TaAsCl (space group No. 160), two-dimensional crystal, 3-layer slab | revPBE (remark: doubtful) | work function 4.84 eV
GeSiO4 (space group Pmn21) | LDA | ΔEf -2.57 eV atom⁻¹
In3Ga2P2As3 (space group No. 44) | PET-OMat-S (machine-learned potential) | longitudinal acoustic velocity (polycrystalline average) 4.461 km s⁻¹ | transverse acoustic velocity vT in polycrystalline form 2.538 km s⁻¹ | Debye characteristic temperature from elastic data 283.8 K
(10-10) MgZnSe2 surface (space group No. 166), 7.7 Å slab | r²SCAN | VBM depth below vacuum 5.26 eV
NaNO2 (sodium nitrite) (space group No. 44), neutral interstitial Na, supercell size: 32 atoms | GGA-PBEsol | net spin magnetization integrated over the cell 0.998 μ_B | largest atomic spin magnetic moment 0.085 μ_B
Al2PAs (space group No. 156), Zn at the Al position (next to 3 As and 1 P), on 1 of 18 sublattice sites | MACE-MPA-0 (machine-learned potential) | energy of substitution 1.15 eV
LaBi2FeO6 (space group No. 146) | LDA | largest atomic spin magnetic moment 4.067 μ_B
β-tin(IV) nitride | HSE | calculated lowest direct band-gap energy E_dir 1.383 eV; vs measured: Sn3N4 (γ, spinel, Fd-3m): band gap = 1.55 eV
C40 NbSi2 (space group P6422) | GGA-PBE | V/N 14.7 Å3/atom; vs measured: volume = 14.60 Å³/atom (diffraction)
AlB2N2P (space group No. 44) | GGA-PBEsol | ΔEf -0.54 eV atom⁻¹
PbSn3O4 (space group No. 38), two-dimensional crystal, 2-layer slab | LDA (VWN) | calculated lowest direct band-gap energy E_dir 1.761 eV
W3Ag2 (space group No. 69) | GGA-PBEsol | a-axis lattice constant 3.163 Å | b-axis lattice constant 4.443 Å | unit-cell edge length c 22.85 Å | calculated density 15.87 g/cm^3 | ⟨dNN⟩ 2.715 Å | shortest interatomic distance d_min 2.707 Å
(110) AgCuZn2 surface (space group No. 123), 8.5 Å slab | GGA-PBE (remark: doubtful) | average DOS within approximately ±0.2 eV of the Fermi level 0.333 states/eV per atom
(11-20) MgZn4Te5 surface (space group No. 160), 8.7 Å slab | r²SCAN | E_vac − E_CBM 3.13 eV
SnBi4Te7 (space group No. 164) | rev-vdW-DF2 | a-axis lattice constant 4.439 Å | unit-cell edge length c 24.13 Å; vs measured: a = 4.404, c = 24.067 Å (powder X-ray diffraction)
BiSbSe3 (space group No. 160) | LDA (remark: doubtful: it includes the strain energy of another functional's geometry) | ΔEf -0.30 eV atom⁻¹